At the r²SCAN+U level, TiCrBiPbO<sub>6</sub> (space group #146) shows a largest atom-resolved magnetic moment of 2.40 μB, a saturation magnetisation μ_0M_s of 0.00 T and an energy change from FM to the most stable non-FM ordering of -8 meV per magnetic atom.

According to r2SCAN, TiNi<sub>5</sub>Li<sub>2</sub>O<sub>8</sub> (space group #71) (remark: the magnetic order is undecided) has a largest atom-resolved magnetic moment of 1.62 μB, a saturation magnetisation μ_0M_s of 0.16 T and an energy change from FM to the most stable non-FM ordering of -141 meV per magnetic atom.

At the r²SCAN+U level, V<sub>4</sub>Nb<sub>5</sub>O<sub>12</sub> (space group #31) shows a largest atom-resolved magnetic moment of 2.20 μB, a saturation magnetisation μ_0M_s of 0.00 T and an energy change from FM to the most stable non-FM ordering of -95 meV per magnetic atom.

According to r2SCAN, VMn2Co3Ge2P (space group Amm2) has a largest atom-resolved magnetic moment of 3.49 μB, a saturation magnetisation μ_0M_s of 1.15 T, a magnitude of the spin polarization at the Fermi level of 16 % and an energy change from FM to the most stable non-FM ordering of 40 meV per magnetic atom.

At the r2SCAN level, Co3Pd2O9 (space group P-1) shows a largest atom-resolved magnetic moment of 0.54 μB, a saturation magnetisation μ_0M_s of 0.00 T and an energy change from FM to the most stable non-FM ordering of -5 meV per magnetic atom.

At the r²SCAN+U level, AlMnF<sub>6</sub> (space group #2) (remark: the magnetic order is undecided) shows a largest atom-resolved magnetic moment of 3.32 μB, a saturation magnetisation μ_0M_s of 0.51 T and an energy change from FM to the most stable non-FM ordering of 0.0 meV per magnetic atom.

At the r2SCAN level, rock-salt CrN shows a largest atom-resolved magnetic moment of 2.33 μB, a saturation magnetisation μ_0M_s of 0.00 T and an energy change from FM to the most stable non-FM ordering of -249 meV per magnetic atom. In the lab, CrN (Fm-3m) shows an ordered moment of 2.4 μB (for Cr, in the orthorhombic phase below the Néel point, by neutron diffraction).

According to r²SCAN+U, Ti<sub>2</sub>GdLaO<sub>7</sub> (space group #4) (remark: the magnetic order is undecided) has a largest atom-resolved magnetic moment of 6.86 μB, a saturation magnetisation μ_0M_s of 0.30 T and an energy change from FM to the most stable non-FM ordering of 0.0 meV per magnetic atom.

According to r²SCAN+U, BaPb3Fe2Nb2O12 (space group Aem2) has a largest atom-resolved magnetic moment of 3.94 μB, a saturation magnetisation μ_0M_s of 0.00 T and an energy change from FM to the most stable non-FM ordering of -175 meV per magnetic atom.

According to r2SCAN, TiMg<sub>3</sub>O<sub>4</sub> (space group #221) has a largest atom-resolved magnetic moment of 1.19 μB, a saturation magnetisation μ_0M_s of 0.00 T, a magnitude of the spin polarization at the Fermi level of 0.00 % and an energy change from FM to the most stable non-FM ordering of -48 meV per magnetic atom.

At the HSE06 level, Cu<sub>7</sub>Sr<sub>2</sub>O<sub>9</sub> (space group #131) shows a largest atom-resolved magnetic moment of 0.69 μB and a saturation magnetisation μ_0M_s of 0.11 T.

According to r²SCAN+U+rVV10, ZrMnKF₇ (space group No. 12) (remark: the magnetic order is undecided) has a largest atom-resolved magnetic moment of 4.27 μB, a saturation magnetisation μ_0M_s of 0.00 T and an energy change from FM to the most stable non-FM ordering of 0.0 meV per magnetic atom.

At the r2SCAN level, Fe₂DyB₆ (space group No. 71) (remark: 4f moments left out) shows a largest atom-resolved magnetic moment of 1.51 μB, a saturation magnetisation μ_0M_s of 0.00 T, a magnitude of the spin polarization at the Fermi level of 0.00 % and an energy change from FM to the most stable non-FM ordering of -35 meV per magnetic atom.

At the r²SCAN+U level, V<sub>3</sub>Nb<sub>6</sub>O<sub>11</sub> (space group #5) shows a largest atom-resolved magnetic moment of 2.15 μB, a saturation magnetisation μ_0M_s of 0.00 T and an energy change from FM to the most stable non-FM ordering of -164 meV per magnetic atom.

According to r2SCAN, Hf4V3C3Cl7F (space group P3m1) has a largest atom-resolved magnetic moment of 2.36 μB, a saturation magnetisation μ_0M_s of 0.00 T, a magnitude of the spin polarization at the Fermi level of 0.00 % and an energy change from FM to the most stable non-FM ordering of -134 meV per magnetic atom.

At the r²SCAN+U level, AlVO3 (space group R3c) shows a largest atom-resolved magnetic moment of 1.56 μB, a saturation magnetisation μ_0M_s of 0.50 T and an energy change from FM to the most stable non-FM ordering of 8 meV per magnetic atom.

According to r²SCAN+U, SrMnO3 (space group Pm-3m) has a largest atom-resolved magnetic moment of 2.51 μB, a saturation magnetisation μ_0M_s of 0.00 T and an energy change from FM to the most stable non-FM ordering of -75 meV per magnetic atom. Measurements on it find an ordered moment of 2.6 μB (cubic, for Mn, 77 K).

At the r²SCAN+U level, CrGeRuO<sub>6</sub> (space group #102) shows a largest atom-resolved magnetic moment of 2.27 μB, a saturation magnetisation μ_0M_s of 0.00 T and an energy change from FM to the most stable non-FM ordering of -114 meV per magnetic atom.

According to r2SCAN, Cr<sub>2</sub>O<sub>4</sub>F (space group #15) has a largest atom-resolved magnetic moment of 2.28 μB, a saturation magnetisation μ_0M_s of 0.00 T and an energy change from FM to the most stable non-FM ordering of -17 meV per magnetic atom.

At the r2SCAN level, LiVFeGe (space group F-43m) shows a largest atom-resolved magnetic moment of 1.82 μB, a saturation magnetisation μ_0M_s of 0.00 T and a magnitude of the spin polarization at the Fermi level of 100 %.

According to r²SCAN+U, Rh<sub>2</sub>CoO<sub>4</sub> (space group #74) has a largest atom-resolved magnetic moment of 2.57 μB, a saturation magnetisation μ_0M_s of 0.00 T and an energy change from FM to the most stable non-FM ordering of -6 meV per magnetic atom. Experimentally, Rh2CoO4 (cubic spinel, Fd-3m) has an ordered moment of 3.11 μB (for Co, 4 K, neutron powder diffraction).

According to r2SCAN, CrFe2B12 (space group Pnnm) has a largest atom-resolved magnetic moment of 0.84 μB, a saturation magnetisation μ_0M_s of 0.00 T, a magnitude of the spin polarization at the Fermi level of 0.00 % and an energy change from FM to the most stable non-FM ordering of -13 meV per magnetic atom.

At the r2SCAN level, USi3 (space group Pm-3m) shows a largest atom-resolved magnetic moment of 1.07 μB, a saturation magnetisation μ_0M_s of 0.00 T, a magnitude of the spin polarization at the Fermi level of 0.00 % and an energy change from FM to the most stable non-FM ordering of -34 meV per magnetic atom.

According to r2SCAN, La3CdRh4O14 (space group C2) (remark: the magnetic order is undecided) has a largest atom-resolved magnetic moment of 0.60 μB, a saturation magnetisation μ_0M_s of 0.00 T, a magnitude of the spin polarization at the Fermi level of 0.00 % and an energy change from FM to the most stable non-FM ordering of -4 meV per magnetic atom.